Computed values

Task: estimate the vdW-DF-cx result for TiTaSiGe in Pmmm, No. 47 (-1.5% equibiaxial strain in (001)) (remark: doubtful: the average over energy may be far from the value at the Fermi level itself, and can even change the other way).
Answer: density of states within about 0.2 eV of the Fermi level 0.518 states/eV per atom

Q: What does PBEsol give for the chromium molybdenum carbide CrMoC2 in Pmm2, No. 25?
A: The density of states within about 0.2 eV of the Fermi level is 0.284 states/eV per atom and the mean Fermi velocity is 4.030 10⁵ m/s.

Task: estimate the rev-vdW-DF2 result for AuBNI in P3m1.
Answer: density of states within about 0.2 eV of the Fermi level 0.260 states/eV per atom and mean Fermi velocity 2.299 10⁵ m/s

Task: estimate the PBE result for B2 CoGa in Pm-3m (-3.6% uniaxial strain along [110]).
Answer: density of states within about 0.2 eV of the Fermi level 0.550 states/eV per atom, mean Fermi velocity 3.246 10⁵ m/s, energy relative to the unstrained cell 6.036 meV/atom and uniaxial stress, positive in tension -4.760 GPa

Task: estimate the PBE result for the molybdenum niobium nitride MoNbN2 in P-6m2, No. 187.
Answer: density of states within about 0.2 eV of the Fermi level 0.450 states/eV per atom and mean Fermi velocity 3.981 10⁵ m/s

Q: What does RPBE give for SrRh2 in Fd-3m?
A: The density of states within about 0.2 eV of the Fermi level is 1.210 states/eV per atom.

Task: estimate the RPBE result for ordered In0.5Ga0.5Te in R-3m, No. 166.
Answer: density of states within about 0.2 eV of the Fermi level 0.419 states/eV per atom and mean Fermi velocity 9.327 10⁵ m/s

Task: estimate the PBEsol result for NaYBi6 in P4/mmm (at 4.5 GPa).
Answer: density of states within about 0.2 eV of the Fermi level 0.451 states/eV per atom

Task: estimate the PBE result for CuAg2Sn in Fm-3m (on the lattice of LiAg2Sn).
Answer: density of states within about 0.2 eV of the Fermi level 0.234 states/eV per atom, mean Fermi velocity 11.22 10⁵ m/s, Drude plasma energy (mean over directions) 6.417 eV and resistivity times mean free path, ρλ (mean over directions) 13.63 10⁻¹⁶ Ω m²

Q: What does PBEsol give for intermetallic Ti4IrCu3 in P4/mmm, No. 123?
A: The density of states within about 0.2 eV of the Fermi level is 1.178 states/eV per atom.

Task: estimate the LAK result for CdGeNBi in P3m1.
Answer: density of states within about 0.2 eV of the Fermi level 0.107 states/eV per atom

As measured, Mn2AlB2 (Cmmm) has an ordered moment of 0.71 μB (for Mn, at 1.6 K, by neutron diffraction).
Task: estimate the LDA result for Mn2AlB2 MAB phase.
Answer: density of states within about 0.2 eV of the Fermi level 0.693 states/eV per atom and largest spin moment on one atom 0.000 μB

When Fe3Sn (D0_19, P63/mmc) is measured, the ordered moment is 2.27 μB (for Fe, 77 K).
Q: What does AM05 give for hexagonal Fe3Sn (in the ferromagnetic phase)?
A: The density of states within about 0.2 eV of the Fermi level is 0.652 states/eV per atom, the spin polarisation near the Fermi level is -5.48 % and the largest spin moment on one atom is 2.371 μB.

Q: What does PBEsol give for the chromium titanium vanadium carbide CrTi2VC4 in C2/m, No. 12 (+0.8% equibiaxial strain in (100))?
A: The density of states within about 0.2 eV of the Fermi level is 0.476 states/eV per atom, the energy relative to the unstrained cell is 2.225 meV/atom and the mean in-plane stress, positive in tension is 4.772 GPa.

Task: estimate the LDA result for ordered ZrS0.5Se1.5 in P3m1, No. 156 (remark: doubtful).
Answer: density of states within about 0.2 eV of the Fermi level 0.241 states/eV per atom

Task: estimate the PBE result for intermetallic CoPtAl2 in P4/mmm, No. 123 (+1% equibiaxial strain in (001)).
Answer: density of states within about 0.2 eV of the Fermi level 0.332 states/eV per atom, mean Fermi velocity 6.753 10⁵ m/s, spin polarisation near the Fermi level 28.01 %, largest spin moment on one atom 0.773 μB, energy relative to the unstrained cell 1.409 meV/atom and mean in-plane stress, positive in tension 1.948 GPa

Task: estimate the r²SCAN+rVV10 result for the cobalt platinum silicide CoPtSi2 in P2_1, No. 4.
Answer: density of states within about 0.2 eV of the Fermi level 0.381 states/eV per atom

Task: estimate the r2SCAN result for TaNbW5Mo in R3m (-0.8% biaxial strain in the (0001) plane) (remark: doubtful).
Answer: density of states within about 0.2 eV of the Fermi level 0.361 states/eV per atom

Q: What does PBEsol give for the zirconium ruthenium nitride ZrRuN2 in P4/mmm, No. 123?
A: The density of states within about 0.2 eV of the Fermi level is 0.740 states/eV per atom, the mean Fermi velocity is 3.293 10⁵ m/s, the spin polarisation near the Fermi level is -24.70 %, the shear modulus (Hill average) is 84.00 GPa, the Young's modulus (Hill average) is 229.8 GPa and the elastic constant C11 is 419.2 GPa.

Q: What does PBEsol give for the gold manganese iron oxide AuMn2FeO4 in Pmmm, No. 47?
A: The density of states within about 0.2 eV of the Fermi level is 0.768 states/eV per atom, the spin polarisation near the Fermi level is -45.37 % and the largest spin moment on one atom is 4.102 μB.

Task: estimate the PBE result for the strontium ruthenium niobium oxide Sr2RuNbO6 in I4/m, No. 87 (-0.8% equibiaxial strain in (001)).
Answer: density of states within about 0.2 eV of the Fermi level 0.315 states/eV per atom, spin polarisation near the Fermi level -83.15 % and largest spin moment on one atom 0.794 μB

Task: estimate the PBE result for intermetallic KInSn in F-43m, No. 216 (remark: doubtful).
Answer: density of states within about 0.2 eV of the Fermi level 0.094 states/eV per atom

Task: estimate the SCAN result for the titanium niobium oxide TiNbO4 in I-4m2, No. 119.
Answer: density of states within about 0.2 eV of the Fermi level 0.453 states/eV per atom, spin polarisation near the Fermi level 76.20 % and largest spin moment on one atom 0.415 μB

Q: What does PBEsol give for BaZr3O6 in P4/mmm (remark: doubtful: the cells may be in different spin or electronic states, so their differences needn't come from the stated change)?
A: The density of states within about 0.2 eV of the Fermi level is 0.532 states/eV per atom.

Task: estimate the rev-vdW-DF2 result for MnRuP2 in P21/m (-3% biaxial strain in the (100) plane).
Answer: density of states within about 0.2 eV of the Fermi level 0.409 states/eV per atom, energy relative to the unstrained cell 28.50 meV/atom and mean in-plane stress, positive in tension -12.97 GPa

Q: What does AM05+SOC give for PtNiGe2 in Pmc21?
A: The density of states within about 0.2 eV of the Fermi level is 0.304 states/eV per atom.

Q: What does optB88-vdW give for ordered Ta0.5Nb0.5O2 in Cmmm, No. 65 (at 4 GPa)?
A: The density of states within about 0.2 eV of the Fermi level is 0.474 states/eV per atom.

When NiAs (hexagonal, P63/mmc) at ambient pressure is measured, the melting point is 967 °C.
Task: estimate the PBEsol result for nickeline (NiAs) (at 2.5 GPa).
Answer: density of states within about 0.2 eV of the Fermi level 0.533 states/eV per atom, mean Fermi velocity 5.903 10⁵ m/s and melting point 1199 K

Task: estimate the r²SCAN+D4 result for AgCu2Ga in P4/mmm (+3% biaxial strain in the (001) plane, other dimensions held).
Answer: density of states within about 0.2 eV of the Fermi level 0.274 states/eV per atom and mean Fermi velocity 10.70 10⁵ m/s

Task: estimate the MS2 result for InAlNAs in R3m (on the lattice of InGaNAs).
Answer: density of states within about 0.2 eV of the Fermi level 0.306 states/eV per atom

Q: What does RPBE give for the cadmium iron oxide CdFeO2 in P4/mmm, No. 123?
A: The density of states within about 0.2 eV of the Fermi level is 0.945 states/eV per atom, the mean Fermi velocity is 1.338 10⁵ m/s, the spin polarisation near the Fermi level is -97.85 % and the largest spin moment on one atom is 3.725 μB.

Q: What does PBEsol give for ZrPdGe2Si2 in C2 (remark: doubtful)?
A: The density of states within about 0.2 eV of the Fermi level is 0.513 states/eV per atom.